{"formula": "GaBi", "sg": "R-3m", "xc": "WC", "DOS within ~0.2 eV of E_F [states/eV per atom]": 0.574}
{"formula": "S", "sg": "P3121", "xc": "DFT-LDA", "remark": "without LO-TO splitting", "ω_max(Γ) [cm^-1]": 437, "experiment": "S (Fddd): highest zone-centre phonon = 477 cm⁻¹ (the highest of the modes with A_g symmetry, below 20 K, by vibrational spectroscopy)"}
{"formula": "Chevrel phase CaMo6S8", "xc": "DFT (PBEsol)", "cell volume per atom [Å³ per atom]": 17.8}
{"formula": "O4SiTi", "sg": "P2", "case": "+3% uniaxial strain parallel to [001]", "xc": "SevenNet-l3i5 (machine-learned potential)", "cell volume per atom [Å³ per atom]": 17.0}
{"formula": "SnSiGe2", "sg": "R-3m", "case": "+2.25% biaxial strain in the (0001) plane", "xc": "DFT (PBE)", "relative change in the (0001) interplanar spacing [%]": -1.222}
{"formula": "fcc Ni", "case": "-1.5% (001) biaxial strain", "xc": "DFT (PBEsol)", "net spin moment [μB per atom]": 0.66, "experiment": "unstrained Ni (fcc, Fm-3m): saturation moment per atom = 0.6 μB"}
{"formula": "Nb2VN3", "sg": "C2/m", "case": "+2% biaxial strain in the (001) plane", "xc": "r2SCAN meta-GGA", "lattice parameter along the a axis [angstrom]": 12.26, "b [angstrom]": 2.977, "c-axis length [angstrom]": 7.338, "density [g/cm³]": 7.516, "mean nearest-neighbour (NN) spacing [angstrom]": 2.126, "minimum first-shell coordination distance d_min of Nb [angstrom]": 2.086}
{"formula": "fcc Cu", "xc": "GFN1-xTB (tight binding)", "bulk modulus [GPa]": 72, "experiment": "bulk modulus = 137 GPa"}